First-principles data

Crystal  Symmetry  Functional  Mean atomic volume [A^3/atom]  measured
Rb2MgCdI6  Fm-3m  r2SCAN+rVV10  39.9  -
LiPt₂CuH  P4/mmm  r²SCAN  11.1  -
ZnF₃  R3̄c  r²SCAN  11.9  -
Ba₂CaAu₂  Immm  GGA-PBE  35.5  -
AlF₃  Imma  r²SCAN  11.9  AlF3 (R-3c): volume = 10.92 Å³/atom (diffraction)
PbGe₂S₃  Cmc2₁  vdW-DF3-opt2  22.5  -
Sr₄GaGe₃  Pmm2  r²SCAN  29.4  -
Pt₄Zn₅Ge₃  P4̄3m  r²SCAN  17.2  -